Computed values

crystal & symmetry & system & method & remark & result & observed \\
\hline
Ta2VO6 & P42/mnm & - & DFT (PBEsol) & not the ground state & ΔE$_{f}$ -2.69 eV atom⁻¹ & - \\
Al1 In5 Zr4 & P4/mmm, no. 123 & - & PET-OMAD-S (machine-learned potential) & - & volume per atom 21.2 Å³/atom & - \\
Fe2 Sb3 & R$\bar{3}$c, no. 167 & - & HSE12 & doubtful & volume per atom 22.5 Å³/atom & - \\
CaGaAl & P63/mmc & - & DFT (PBEsol) & doubtful & mean NN distance 2.779 Å & - \\
Fe4 Mn1 Pt3 & Pm, no. 6 & biaxial ε$_{∥}$ = +1%, (001) plane & hybrid DFT (HSE06) & - & DOS near E$_{F}$ (about ±0.4 eV) 0.330 states/eV per atom; largest single-site spin moment (m$_{max}$) 4.008 Bohr magnetons & - \\
As1 F6 N1 S2 & C2/m, no. 12 & 2 GPa & DFT-LDA & - & theoretical energy gap 2.45 eV & - \\
Au7 Mn1 & I4/mmm, no. 139 & - & DFT (r2SCAN) & - & ΔE$_{f}$ -0.09 eV atom⁻¹ & - \\
Co1 Fe6 Ni1 & P$\bar{6}$m2, no. 187 & - & DFT (r2SCAN) & - & magnetic moment per atom 2.36 μB per atom & - \\
In2 Rh1 & Fm$\bar{3}$m, no. 225 & - & hybrid DFT (HSE06) & - & bulk modulus B 105 GPa & - \\
Be1 Cd3 Mg2 Te6 & P3m1, no. 156 & biaxial ε$_{∥}$ = -1.5%, (0001) plane & hybrid DFT (HSE06) & - & theoretical E$_{g}$^dir 1.938 eV; hole effective mass (harmonic mean over directions) 0.345 mₑ; strain-induced change in total energy 3.553 meV/atom; mean in-plane stress (negative in compression) -1.097 GPa & - \\
In1 Rh3 Zn2 & P4/mmm, no. 123 & - & DFT (PBEsol) & - & bulk modulus B 192 GPa & - \\
Hg2 Mn2 Se1 Te3 & P3m1, no. 156 & - & DFT (PBEsol) & - & magnetic moment per atom 1.23 μB per atom & - \\
Pb3 S2 Te1 & P6$_{3}$mc, no. 186 & - & DFT (r2SCAN) & - & ΔE$_{f}$ -0.45 eV atom⁻¹ & - \\
ScPt5Sb & P4/mmm & - & DFT (PBEsol) & - & ΔE$_{f}$ -0.75 eV atom⁻¹ & - \\
Hf1 Se2 Sn1 Te2 & P3m1, no. 156 & - & rev-vdW-DF2 & - & volume per atom 28.4 Å³/atom & - \\
Hf5 Ir4 Pd1 & P4/mmm, no. 123 & - & optPBE-vdW & - & volume per atom 17.8 Å³/atom & - \\
RbLaSe2 & R-3m & - & SCAN & - & volume per atom 34.1 Å³/atom & volume = 33.60 Å³/atom (153 K, diffraction) \\
As1 La4 P1 Te2 & Pmm2, no. 25 & biaxial ε$_{∥}$ = -2%, (001) plane & hybrid DFT (HSE06) & - & volume per atom 30.3 Å³/atom & - \\
Ba1 O6 Sc2 Sr2 & I4/mmm, no. 139 & - & DFT-LDA & doubtful: it includes the strain energy of another functional's geometry & ΔE$_{f}$ -3.45 eV atom⁻¹ & - \\
Al1 Hg1 Sc1 Se2 Te2 & C2, no. 5 & - & hybrid DFT (HSE06) & - & mean bond length between the Sc site and its 4 nearest neighbours 2.691 Å & - \\
Ir5 Sc4 Y1 & P4/mmm, no. 123 & - & DFT (r2SCAN) & - & ΔE$_{f}$ -1.08 eV atom⁻¹ & - \\
double perovskite Ba$_{2}$MnMoO$_{6}$ & Fm$\bar{3}$m, no. 225 & - & DFT (r2SCAN) & - & bulk modulus B 136 GPa & - \\
As6 In7 P1 & R3m, no. 160 & - & MACE-MPA-0 (machine-learned potential) & without LO-TO splitting & ω$_{max}$(Γ) 301 cm-1 & - \\
Na2SiSe3 & Cmc21 & +0.5% biaxial strain in the (001) plane & M08-HX & - & theoretical E$_{g}$^dir 5.284 eV & - \\
Pb2 Se3 Te1 Zn2 & P3m1, no. 156 & - & DFT (PBEsol) & - & hole effective mass (harmonic mean over directions) 0.436 mₑ & - \\
Cd2 Ga1 Li1 Se4 & I$\bar{4}$, no. 82 & - & DFT (PBEsol) & - & volume per atom 25.4 Å³/atom & - \\
Pt3 S1 Se7 Zr1 & Cm, no. 8 & - & rev-vdW-DF2 & - & ΔE$_{f}$ -0.60 eV atom⁻¹ & - \\
Cr3 Fe1 S4 & I$\bar{4}$2m, no. 121 & - & DFT (PBEsol) & doubtful & volume per atom 17.8 Å³/atom & - \\
KPdF6 & R-3m & -3.6% uniaxial strain along [1-100] & vdW-DF3-opt1 & - & DOS near E$_{F}$ (about ±0.2 eV) 1.067 states/eV per atom & - \\
Ni3S4 & Fd-3m & at 12 GPa & DFT (r2SCAN) & - & volume per atom 13.7 Å³/atom & Ni3S4 (Fd-3m) at ambient pressure: volume = 16.05 Å³/atom (diffraction) \\
Co3Ni3Ge2Si4 & Pm & at 8 GPa & DFT (r2SCAN) & - & unit cell dimension a 5.570 Å; unit-cell edge length b 3.192 Å; cell length c 7.609 Å; D$_{calc}$ 7.527 g/cm3; mean NN distance 2.291 Å; smallest first-neighbour distance of silicon 2.256 Å & - \\
Ge1 Pt2 & P6$_{3}$/mmc, no. 194 & - & DFT (PBEsol) & - & volume per atom 15.3 Å³/atom & - \\